DFT results

Cd$_2$HgO$_3$ (C2/m)
functional: PBEsol
average volume per atom: 13.5 Å^3/atom

Mg2SnTe3 (P-3m1)
functional: LDA
average volume per atom: 26.8 Å^3/atom

FeNiAl$_2$ (P4/mmm)
functional: PBEsol
average volume per atom: 11.5 Å^3/atom

NiGe (P213), -1% uniaxial strain along [111]
functional: PET-MAD-S 1.6 (machine-learned potential)
average volume per atom: 12.8 Å^3/atom
experiment: unstrained NiGe (Pnma): volume 13.40 Å³/atom (diffraction)

β-MoNi$_4$
functional: HSE06
average volume per atom: 11.2 Å^3/atom
experiment: volume 11.66 Å³/atom (diffraction)

cubic perovskite LaAlO$_3$
functional: revM06
average volume per atom: 10.9 Å^3/atom
experiment: volume 11.08 Å³/atom (diffraction)

Cu3VS3Te (R3m)
functional: SevenNet-l3i5 (machine-learned potential)
average volume per atom: 21.3 Å^3/atom

Cu$_3$IrCd$_8$ (Pm$\bar{3}$m)
functional: BEEF-vdW
average volume per atom: 22.3 Å^3/atom

ScTaS$_4$ (P2/m), +1.6% biaxial strain in the (100) plane
functional: HSE06+D3
average volume per atom: 22.1 Å^3/atom

MgCeNi2P2 (P-3m1)
functional: LDA
average volume per atom: 14.7 Å^3/atom

HMnOI (Pmc21), -3% biaxial strain in the (010) plane
functional: PBEsol
average volume per atom: 15.3 Å^3/atom

MgGa$_2$Te$_4$ (I422), at 6 GPa
functional: r²SCAN
average volume per atom: 26.1 Å^3/atom